At the PBEsol level, a neutral As vacancy (V_As) (site 4 of 4) in Ga5As4Sb [Cm] (supercell size: 30 atoms, reference: pure elements) shows a formation energy of 2.86 eV.
According to rigid-ion Morse (force field), a GeSiO4(1 0 0) slab [Cmmm] (12.3-Å-thick slab) has a surface energy of 1.97 J/m².
At the WC level, a SnSi2(1 0 0) slab [I4_1/amd] (8.2-Å-thick slab passivated with hydrogen) shows an electron affinity of 3.75 eV.
According to PBE, the (1 0 0) surface plane of bridgmanite (magnesium metasilicate) (7.4-Å-thick slab) has an electron affinity of 3.17 eV.
According to PBE, a VAlC2(11-20) slab [P3m1] (8.5-Å-thick slab) has a mean distance to the nearest neighbour of 1.894 Å, a distance between the film's outermost nuclei of 7.032 Å and a shortest distance between two atoms of 1.783 Å.
According to MACE-MPA-0 (machine-learned potential), GaAl3ZnCdO8 [R3m] has a shear modulus (Hill average) of 71.60 GPa, a Young's modulus (Hill average) of 188.2 GPa, a highest zone-centre vibration of the computed cell of 759.8 cm⁻¹, an energy of mixing from CdZnGa4O8 and CdZnAl4O8 in the F-43m structure of 4.738 meV/atom, a Poisson's ratio (Hill average) of 0.314 and a longitudinal speed of sound in a polycrystal of 7.173 km/s.
According to PBEsol, Sb-site Si (Si_Sb) (site 3 of 4) in a sheet of Sb6SSe4Te4 (5.56% Si substitution) (remark: doubtful) has a work function of 4.87 eV.
At the PBEsol level, a B1 indium nitride(0 0 1) slab (9.3-Å-thick slab) (remark: doubtful) shows a work function of 4.31 eV.
According to MACE-MPA-0 (machine-learned potential), Nb2LiNaO6 [R3] has a volume of 12.0 Å³ per atom.
At the LDA level, neutral W on the Mg site (W_Mg) in strontium magnesium tungstate [I4/m] (supercell size: 40 atoms, reference: pure elements) (remark: doubtful: it includes the strain energy of another functional's geometry) shows a formation energy of 3.78 eV.
At the r2SCAN level, ZnMg2Si2GeP6 [Cm] shows an energy of mixing from Mg3Si2GeP6 and Zn3Si2GeP6 in the P31m structure of 5.991 meV/atom.
At the r2SCAN+rVV10 level, Bi-site Pb (Pb_Bi) in demicheleite-(I) (bismuth sulfoiodide) [Pnma] (1 out of 8) (remark: doubtful: it includes the strain energy of another functional's geometry) shows a substitution energy of 0.71 eV.
According to PBE, NbTiO4 [P4/mmm] (remark: doubtful) has a density of states within about 0.4 eV of the Fermi level of 0.640 states/eV per atom and a spin polarisation near the Fermi level of 31.03 %.
At the revTPSS level, the (010) surface of Sc3InAlN5 [Imm2] (4.5 Å film) shows an ionization energy of 3.86 eV.
At the LDA level, N-site Si (Si_N) in Al3GaN4 [P-43m] (1 out of 16) shows a net spin moment of the cell of 1 μB and a largest spin moment on one atom of 0.195 μB.
According to PET-OMat-S (machine-learned potential), Ta2HfGe2Si4 [C222] has a bulk modulus of 160 GPa.
At the AM05 level, a fcc nickel(1 1 1) slab (6.0-Å-thick slab) shows a density of states within about 0.2 eV of the Fermi level of 1.918 states/eV per atom, a spin polarisation near the Fermi level of -82.89 % and a largest spin moment on one atom of 0.686 μB.
Measurements on Sb (R-3m) find a volume of 29.99 Å³/atom (78 K, diffraction). According to PBE, rhombohedral Sb [R-3m] has a volume of 31.8 Å³ per atom.
At the vdW-DF-cx level, a neutral O vacancy in Li8PbO6 [R-3] (30-atom cell, from the pure elements) shows a formation energy of 3.56 eV.
According to r2SCAN, a ZrTa2N3(10-10) slab [P-62m] (4.6-Å-thick slab) has a work function of 4.83 eV.
According to PBEsol, an AlGaN2(11-20) slab [P3m1] (9.4-Å-thick slab) has an ionization energy of 5.87 eV.
At the PBE level, an orthorhombic magnesium silicon nitride(1 0 0) slab [Pna2_1] (5.3-Å-thick slab) shows a surface energy of 1.70 J/m².
According to PBEsol, neutral vanadium on the Nb site in NbVC2 [R-3m] (supercell size: 28 atoms, reference: pure elements) (remark: doubtful: it includes the strain energy of another functional's geometry) has a formation energy of 0.53 eV.
According to revPBE+D3(BJ), a two-dimensional crystal of SnGeS2Se2 [Cm] (2-layer stack) has an electron affinity of 5.62 eV.